Computed values

| Formula | Space group | Case | Method | Remark | Result | expt. |
|---|---|---|---|---|---|---|
| TiCoGe | P63mc | - | MACE-MPA-0 (machine-learned potential) | without LO-TO splitting | top zone-centre optical mode 278 cm-1 | - |
| Ca2ScNbO6 | Fm-3m | - | DD-RSH-CAM | - | calculated electronic band gap 5.4 eV | - |
| FeB2 (iron diboride) | P6/mmm | - | DFT (PBEsol) | - | bulk modulus B0 309 GPa | - |
| LaRhSi2 | Cmcm | +2% uniaxial strain along [010] | DFT (PBEsol) | - | atomic volume 19 Å³ per atom | - |
| MgZrCo2 | Fm-3m | +4.5% biaxial strain in the (110) plane, other dimensions held | r2SCAN meta-GGA | - | mean distance to the closest neighbouring atom 2.691 Å; shortest bond length from Co to its first coordination sphere 2.690 Å; longest center-to-vertex distance in the Co coordination polyhedron 2.772 Å | - |
| C4Si | R3m | -1.2% uniaxial strain along [0001] | HSE06 hybrid DFT | - | calculated electronic band gap 2.6 eV | - |
| C4S6 | P21/c | - | HSE06+D3 | - | length of lattice vector a 5.967 Å; cell length b 6.715 Å; c lattice constant 10.75 Å; density 1.936 g/cm^3; mean distance to the closest neighbouring atom 1.615 Å; β angle of the conventional unit cell 106.8 degrees | a = 5.805 Å (293 K, X-ray diffraction, on the paper's own axes) |
| In3GaAs2Sb2 | Amm2 | +2% biaxial strain in the (010) plane, other dimensions held | DFT (PBEsol) | - | energy relative to the unstrained structure 8.222 meV/atom; average in-plane stress (σxx + σyy)/2 (tensile > 0) 2.130 GPa | - |
| LaZrNbO6 | P-31c | - | WC | doubtful: it includes the strain energy of another functional's geometry | heat of formation -3.3 eV per atom | - |
| Cd5SnSTeSe4 | Cm | - | MACE-MPA-0 (machine-learned potential) | - | atomic volume 25 Å³ per atom | - |
| C10H8BrP3O2 | P21/m | - | DFT-LDA | - | directional harmonic mean hole mass ⟨1/mh*⟩⁻¹ 3.469 m_e | - |
| PbCuSeF | P4/nmm | - | r2SCAN meta-GGA | - | directional harmonic mean hole mass ⟨1/mh*⟩⁻¹ 1.027 m_e | - |
| ZrNbC | P-3m1 | at 10 GPa | AM05 | - | calculated electronic band gap 0.0 eV | - |
| IrMoO5 | Amm2 | at 6 GPa | r2SCAN meta-GGA | - | atomic volume 13 Å³ per atom | - |
| YSiO | R-3m | - | DFT-LDA | - | atomic volume 16 Å³ per atom | - |
| Co2AuSn4 | R-3m | at 2.5 GPa | r2SCAN meta-GGA | - | calculated electronic band gap 0.0 eV | - |